Computed values

According to HSE12, the (110) facet of thortveitite-type manganese pyroarsenate (t$_{film}$ = 10.4 Å) (remark: not the ground state) has a calculated band gap of 3.91 eV. At the HISS level, a thin film exposing the (110) face of RbScO$_{2}$ (thickness ≈ 10 Å, indices referred to the ordered cell, Na substituted for the outermost Rb) shows a calculated band gap of 4.78 eV. According to hybrid DFT (HSE06), Mn$_{4}$FeNi$_{5}$ (P4/mmm, No. 123) has a calculated band gap of 0.00 eV. At the hybrid DFT (HSE06) level, Nb$_{2}$CSi (P6$_{3}$/mmc, No. 194) shows a calculated band gap of 0.00 eV. According to HSEsol, the (010) surface of LiMgInO3 (Imm2) (6.4 Å film) has a calculated band gap of 3.64 eV. At the PBEsol+DMFT level, FeCoGaSi (F$\bar{4}$3m, No. 216) shows a calculated band gap of 0.00 eV. According to hybrid DFT (HSE06), the (100) facet of Ag$_{2}$Zn$_{8}$Ga (C2/m, No. 12) (t$_{film}$ = 20.1 Å) has a calculated band gap of 0.00 eV. At the hybrid DFT (HSE06) level, a thin film exposing the (010) face of Ba$_{2}$PtAuAl$_{4}$ (approximately 8 Å thick, indexed in the unit cell of the ordered structure) shows a calculated band gap of 0.00 eV. At the PBEsol+DMFT level, the (010) facet of TaNiP (Pnma, No. 62) (t$_{film}$ = 3.6 Å) shows a calculated band gap of 0.00 eV. At the DFT (r2SCAN) level, the (001) facet of LaVO$_{4}$ (lanthanum vanadate) (I4$_{1}$/a, No. 88) (t$_{film}$ = 8.9 Å) shows a calculated band gap of 3.32 eV. Experiment gives bulk LaVO4 (monoclinic monazite, P21/c) a band gap of 3.5 eV (powder). At the r2SCAN+SOC level, the (11-20) surface of NiAs-type TiSe (P63/mmc) (5.0 Å film) shows a calculated band gap of 0.00 eV. According to DFT-PBEsol, the (010) facet of Sr$_{2}$ZrSnO$_{6}$ (P2$_{1}$/c, No. 14) (t$_{film}$ = 8.7 Å) has a calculated band gap of 2.56 eV. According to DFT (r2SCAN), the (100) facet of LaNiAs$_{2}$ (P4/nmm, No. 129) (t$_{film}$ = 4.0 Å) has a calculated band gap of 0.00 eV. At the HSE12s level, the (10$\bar{1}$0) facet of Ti$_{2}$Pt$_{3}$Cu$_{3}$ (R32, No. 155) (t$_{film}$ = 8.1 Å) shows a calculated band gap of 0.00 eV. According to BEEF-vdW, the (100) facet of SrLa$_{4}$Te$_{5}$ (I4/mmm, No. 139) (t$_{film}$ = 9.1 Å) has a calculated band gap of 0.00 eV. At the BEEF-vdW level, the (100) facet of CdHgSSe (Pmn2$_{1}$, No. 31) (t$_{film}$ = 6.3 Å) shows a calculated band gap of 1.48 eV. At the mBEEF level, the (010) facet of In$_{2}$AlN$_{2}$P (Imm2, No. 44) (t$_{film}$ = 5.0 Å) shows a calculated band gap of 0.00 eV. At the HSEsol level, the (101) surface of Ag9Cu (P4/mmm) (11.3 Å film) shows a calculated band gap of 0.00 eV. At the WC level, AgAu$_{7}$CuSn$_{2}$ (Cm, No. 8) shows a calculated band gap of 0.00 eV. According to hybrid DFT (HSE06), the (110) facet of TaMn$_{4}$Al$_{3}$ (P4/mmm, No. 123) (t$_{film}$ = 8.5 Å) has a calculated band gap of 0.00 eV. According to hybrid DFT (HSE06), In$_{12}$SeS$_{3}$ (R$\bar{3}$m, No. 166) has a calculated band gap of 0.00 eV. According to hybrid DFT (HSE06), Zr$_{2}$Si (dizirconium silicide) (I4/mmm, No. 139) has a calculated band gap of 0.00 eV. When Zr2Si (tetragonal, I4/mcm) is measured, the band gap is 0 eV (metallic, no gap). At the DFT (LDA) level, the (100) facet of La$_{4}$CoCl$_{5}$ (C2/m, No. 12) (t$_{film}$ = 16.0 Å) (remark: doubtful: the gap is so narrow that the bands may be crossed or inverted) shows a calculated band gap of 0.10 eV. At the DFT (LDA) level, BaW$_{2}$O$_{6}$ (C2/m, No. 12) shows a calculated band gap of 1.19 eV.